Simulation summary

| Crystal | Space group | System | observed | Functional | Remark | Result |
|---|---|---|---|---|---|---|
| NbWO4 | I-4m2, #119 | - | - | PBEsol | - | E_form -2.24 eV/atom |
| In3Ga2AlN6 | Cm, #8 | [001]–[010] shear strain: +3.6% | - | MACE-MPA-0 (machine-learned potential) | - | strain energy 3.312 meV/atom; tangential stress 2.173 GPa |
| SnSi5C6 | P3m1, #156 | - | - | HSE06@PBE | - | calculated lowest direct bandgap 3.387 eV |
| cubic NaTaO3 | Pm-3m | +3% uniaxial strain along [001], other dimensions held | - | SevenNet-0+D3(BJ) (machine-learned potential) | without LO-TO splitting | highest optical phonon frequency at Γ 554 cm⁻¹ |
| orthorhombic tridymite (SiO2) | C2221 | +2% biaxial strain in the (001) plane | - | PET-MAD-S 1.6 (machine-learned potential) | - | strain energy 2.239 meV/atom; average in-plane stress (σxx + σyy)/2 (tensile > 0) 1.314 GPa |
| CoAuSi2 | Pmn21 | - | - | PBE | - | lattice parameter a 3.524 Å; b 5.475 Å; cell length c 5.930 Å; crystallographic density Dx 9.058 g/cm³; mean NN distance 2.355 Å |
| Bi3TiAl2O9 | P4/mmm | at 4 GPa | - | PBEsol | - | lattice parameter a 3.800 Å; cell length c 11.36 Å; crystallographic density Dx 8.832 g/cm³; mean NN distance 2.027 Å; distance from aluminum to the closest atom in its first coordination shell 1.854 Å; longest Al bond length in the first coordination shell 1.901 Å |
| ScSb | P63/mmc | - | ScSb (Fm-3m): formation enthalpy = -224 kJ/mol (298 K, direct synthesis calorimetry) | r2SCAN | doubtful: it includes the strain energy of another functional's geometry | E_form -0.93 eV/atom |
| Zr3NiSi4 | Pm, #6 | - | - | PET-OMat-S (machine-learned potential) | without LO-TO splitting | highest optical phonon frequency at Γ 405 cm⁻¹ |
| In2Ga3AlAs6 | Cm, #8 | - | - | PET-MAD-S 1.6 (machine-learned potential) | - | E_form -0.42 eV/atom |
| SnGe2C3 | Cm, #8 | - | - | PBEsol | doubtful | electron effective mass m* 0.32 m_0 |
| MgZnO2 | Cm | +4.5% uniaxial strain along [010], other dimensions held | - | rigid-ion Morse (force field) | - | strain energy 14.41 meV/atom; axial stress under uniaxial loading (tensile positive) 8.393 GPa |
| PbSi2Ge3 | C2221 | - | - | r2SCAN | doubtful: it includes the strain energy of another functional's geometry | energy relative to the ordered C222 structure -19.97 meV/atom |
| Sr2ZrSnO6 | C2/m | +1.5% biaxial strain in the (001) plane | - | PBE | - | lattice parameter a 10.22 Å; b 5.919 Å; cell length c 5.834 Å; crystallographic density Dx 5.606 g/cm³; mean NN distance 2.190 Å; distance from tin to the closest atom in its first coordination shell 2.101 Å |
| rock-salt yttrium monobismuthide | Fm-3m, #225 | - | - | PBEsol | without LO-TO splitting | highest optical phonon frequency at Γ 149 cm⁻¹ |
| ordered Si0.5Ge0.5 | P3m1, #156 | - | - | r2SCAN | - | average volume per atom 21.3 Å³/atom |